First-principles data

## InGaAsSb in Pmm2
PET-OMat-S (machine-learned potential) results
remark: without LO-TO splitting
highest zone-center phonon frequency: 210 cm⁻¹

## SnGe3Se4 in Pm, #6
GLLB-SC results
computed band gap: 1.1 eV

## niobium diphosphide in C2/m, #12
PBEsol results
density: 5.488 g/cm³
mean distance to the nearest neighbour: 2.450 Å
lattice constant a: 8.819 Å
lattice constant b: 3.240 Å
lattice constant c: 7.496 Å
β of the conventional cell: 118.9 °
lab value: density = 5.392 g/cm³ (X-ray)

## sodium yttrium oxide in I41/amd, #141, constrained to the NaLuO2 lattice
PBE results
remark: without LO-TO splitting
highest zone-center phonon frequency: 429 cm⁻¹

## CsCl-type nickel monoaluminide
PBEsol results
density of states within about 0.2 eV of the Fermi level: 0.414 states/eV per atom
mean Fermi velocity: 7.333 10⁵ m/s
shear modulus (Hill average): 78.04 GPa
Young's modulus (Hill average): 203.7 GPa
elastic constant C11: 223.0 GPa
elastic constant C12: 150.1 GPa
lab value: shear modulus = 71.5 GPa (polycrystal, 295 K), Young's modulus = 184 GPa (293 K), C11 = 204.6 GPa (single crystal), C12 = 143.2 GPa (B2)

## rock-salt hafnium nitride in Fm-3m, #225, pressurized to 2 GPa
CHGNet 0.3.0 (machine-learned potential) results
remark: without LO-TO splitting
highest zone-center phonon frequency: 233 cm⁻¹

## Ta2AgAl in Pmmm, #47
PBE results
remark: doubtful
mean Fermi velocity: 3.589 10⁵ m/s

## calcite-type zinc carbonate
PW91 results
mean electron effective mass: 0.72 electron masses